First-principles data

HSE run on Mg4Fe2TiO8 (I4/mmm, No. 139) finished: calculated E_gap = 2.45 eV
HSE run on CsKPdAs2 (Cmcm, No. 63) finished: calculated E_gap = 1.50 eV
HSE run on Mg3Sb2 (P-3m1) finished: calculated E_gap = 0.61 eV; vs experimental value: band gap 0.82 eV (hexagonal)
HSE run on Na2PbI4 (I4/mmm, No. 139) finished: calculated E_gap = 2.44 eV
HSE run on CdSiP2 (cadmium silicon diphosphide) (I-42d, No. 122) finished: calculated E_gap = 2.00 eV; vs experimental value: band gap 2.34 eV (chalcopyrite, single crystal, 300 K, optical absorption edge)
HSE run on Ba2OI2 (Ibam) finished: calculated E_gap = 4.02 eV
G0W0 with spin-orbit coupling run on Ca2HIO6 (P1, No. 1) finished: calculated E_gap = 5.48 eV
HSE run on PbCuF6 (P-1, No. 2) finished: calculated E_gap = 2.79 eV
r²SCAN run on TiV2C2 (R-3m, No. 166) finished: calculated E_gap = 0.00 eV
HSE run on Tl3CdF5 (C2/m, No. 12) finished: calculated E_gap = 3.62 eV
HSE run on CsLi(ClO4)2 (C2, No. 5) finished: calculated E_gap = 7.75 eV
HSE run on NaH2PO4 (sodium dihydrogen orthophosphate) (Fdd2, No. 43) finished: calculated E_gap = 7.39 eV
GGA-PBE run on Cs2PtSb2 (Cmmm, No. 65) finished: calculated E_gap = 0.00 eV
r²SCAN+U run on Li3Ni4Al3O10 (Pm) finished: calculated E_gap = 1.26 eV
an optimally tuned hybrid with spin-orbit coupling run on PbBiO2F (P4/nmm, No. 129) finished: calculated E_gap = 2.16 eV
HSE run on Li3AuO3 (P42/mnm, No. 136) finished: calculated E_gap = 3.60 eV
HSEsol run on TlAl2TeBr5 (P-1) finished: calculated E_gap = 4.41 eV
DD-r²SCANH with spin-orbit coupling run on LuPO4 (lutetium(III) phosphate) (I41/a, No. 88) finished: calculated E_gap = 9.45 eV; vs experimental value: LuPO4 (I41/amd): band gap 8.3 eV
HSE run on BaTiS3 (C2221) finished: calculated E_gap = 0.58 eV; vs experimental value: BaTiS3 (quasi-1D hexagonal, P63cm): band gap 0.28 eV (optical absorption)
HSE run on Tl2GeTe4 (I222, No. 23) finished: calculated E_gap = 0.78 eV
r²SCAN run on HoThAsSe (R3m, No. 160) (remark: 4f levels left out) finished: calculated E_gap = 0.00 eV
HSE run on Bi3O4I (P4/mmm, No. 123) finished: calculated E_gap = 2.21 eV
HSE run on SrLu2BeO5 (I4/mcm, No. 140) finished: calculated E_gap = 6.19 eV
r²SCANh run on LiScS2 (I41/amd) finished: calculated E_gap = 2.27 eV
HSE run on Cs2Au2Bi (P-3m1, No. 164) finished: calculated E_gap = 1.79 eV
r²SCAN run on Ba2SrWO6 (P21, No. 4) finished: calculated E_gap = 3.29 eV
GGA-PBE run on AgInP2Se6 (P-31c, No. 163) finished: calculated E_gap = 0.64 eV
r²SCAN run on KCo4Be2As2 (P4/mmm, No. 123) finished: calculated E_gap = 0.00 eV
HSE run on CsCuO2 (Cmcm, No. 63) finished: calculated E_gap = 3.02 eV
DD-r²SCANH with spin-orbit coupling run on ordered Ba0.25Sr0.75S (Pm-3m, No. 221) finished: calculated E_gap = 4.06 eV
HSE run on ordered W0.5Mo0.5F3 (P4/mmm, No. 123) finished: calculated E_gap = 2.99 eV
r²SCAN run on Ag3NbO4 (P2/c) finished: calculated E_gap = 0.88 eV